First-principles data

Calculations on rhombohedral In3GaPAs3 (No. 160) (+1.5% [11-20] uniaxial strain) with PW91 yield an average volume per atom of 28 A^3/atom.
With DFT-PBEsol, we obtain for cassiterite (SnO2) an average volume per atom of 12 A^3/atom. When SnO2 (P42/mnm) is measured, the volume is 11.91 Å³/atom (diffraction).
Calculations on tetragonal Ba2SnTiO6 (No. 123) (under an applied pressure of 8 GPa) with PET-MAD-S 1.6 (machine-learned potential) yield an average volume per atom of 13 A^3/atom.
With rev-vdW-DF2, we obtain for tetragonal SnSiTe (No. 129) (+0.8% biaxial strain parallel to (001)) an average volume per atom of 27 A^3/atom.
With PW91, we obtain for rutile RuO2 (-1% [001] uniaxial strain) an average volume per atom of 11 A^3/atom. When unstrained RuO2 (P42/mnm) is measured, the volume is 10.45 Å³/atom (diffraction).
With DFT-PBE, we obtain for orthorhombic ordered Zr0.5Ti0.5O2 (No. 65) an average volume per atom of 12 A^3/atom.
With PET-MAD-S 1.6+D3(BJ) (machine-learned potential), we obtain for rhombohedral ordered InP0.375As0.625 (No. 160) an average volume per atom of 27 A^3/atom.
Calculations on W3Mo5N8 (P-6m2) with MACE-MPA-0 (machine-learned potential) yield an average volume per atom of 10 A^3/atom.
With optB88-vdW, we obtain for cubic ordered Sn0.125Si0.875 (No. 215) an average volume per atom of 22 A^3/atom.
Calculations on orthorhombic AuIn (No. 65) (under an applied pressure of 3 GPa) with DFT-PBE yield an average volume per atom of 21 A^3/atom.
Calculations on tetragonal SrMnSO2 (No. 123) with DFT-PBE (remark: not the ground state) yield an average volume per atom of 15 A^3/atom.
Calculations on LiF (Fm-3m) (-0.5% biaxial strain in the (001) plane) with RPBE+D3 yield an average volume per atom of 8 A^3/atom. Measurements on unstrained LiF (Fm-3m) find a volume of 8.17 Å³/atom (diffraction).
With AM05, we obtain for trigonal InGa3As2Sb2 (No. 156) (+1.6% biaxial strain parallel to (0001)) an average volume per atom of 28 A^3/atom.
With DFT (r2SCAN), we obtain for NaCl-type YSe (+1.2% biaxial strain parallel to (001)) an average volume per atom of 24 A^3/atom. Experiment gives unstrained YSe (Fm-3m) a volume of 23.76 Å³/atom (diffraction).
With DFT (LDA), we obtain for hexagonal WReS4 (No. 187) (under an applied pressure of 6 GPa) an average volume per atom of 15 A^3/atom.
Calculations on AlB2-type TaB2 with rSCAN yield an average volume per atom of 9 A^3/atom. Measurements on TaB2 (P6/mmm) find a volume of 8.81 Å³/atom (diffraction).
Calculations on InTe (Fm-3m) with PBE+D3 yield an average volume per atom of 30 A^3/atom. In experiments on InTe (Fm-3m), the volume is 29.22 Å³/atom (diffraction).
With PET-MAD-S 1.6 (machine-learned potential), we obtain for SnGeTe2 (R3m) (-2% biaxial strain in the (0001) plane) an average volume per atom of 30 A^3/atom.
With CHGNet 0.3.0 (machine-learned potential), we obtain for Ba2AlNbO6 (P4/mmm) (at 7.5 GPa) an average volume per atom of 13 A^3/atom.
With SevenNet-0 (machine-learned potential), we obtain for FeB-type YNi (Pnma) an average volume per atom of 20 A^3/atom. In the lab, it shows a volume of 20.34 Å³/atom (diffraction).
Calculations on wurtzite InSb with DFT-PBEsol yield an average volume per atom of 34 A^3/atom. When InSb (F-43m) is measured, the volume is 33.98 Å³/atom (diffraction).
Calculations on rhombohedral Li2NbSbO6 (No. 146) with SevenNet-l3i5 (machine-learned potential) yield an average volume per atom of 12 A^3/atom.
Calculations on rhombohedral InF3 (No. 167) (under an applied pressure of 10 GPa) with AM05 yield an average volume per atom of 12 A^3/atom. In the lab, InF3 (R-3c) at ambient pressure shows a volume of 15.19 Å³/atom (diffraction).
With PET-MAD-S 1.6 (machine-learned potential), we obtain for tetragonal ordered PbS0.6Te0.4 (No. 139) an average volume per atom of 30 A^3/atom.
Calculations on wurtzite Si0.5Ge0.5 (+2% [1-100] uniaxial strain) with DFT (r2SCAN) yield an average volume per atom of 22 A^3/atom.
Calculations on trigonal GeSc4Te7 (No. 164) with rev-vdW-DF2 yield an average volume per atom of 29 A^3/atom.
Calculations on alpha-MoSi2 (I4/mmm) (+1% biaxial strain in the (110) plane) with DFT-PBE yield an average volume per atom of 14 A^3/atom. Experiment gives unstrained MoSi2 (I4/mmm) a volume of 13.42 Å³/atom (diffraction).
Calculations on B1 ZrN with DFT-PBE yield an average volume per atom of 12 A^3/atom. As measured, it has a volume of 11.99 Å³/atom (diffraction).
With MEAM (force field), we obtain for orthorhombic MnFeCo2Ni4 (No. 25) (+0.75% biaxial strain parallel to (001)) an average volume per atom of 11 A^3/atom.
Calculations on rhombohedral Ag2Li3Cl4Br (No. 160) with DFT-PBEsol yield an average volume per atom of 23 A^3/atom.
Calculations on monoclinic ordered Sn0.5Si0.5O2 (No. 14) with DFT-PBEsol yield an average volume per atom of 10 A^3/atom.
With SevenNet-0 (machine-learned potential), we obtain for rhombohedral InGaAl2O6 (No. 146) an average volume per atom of 10 A^3/atom.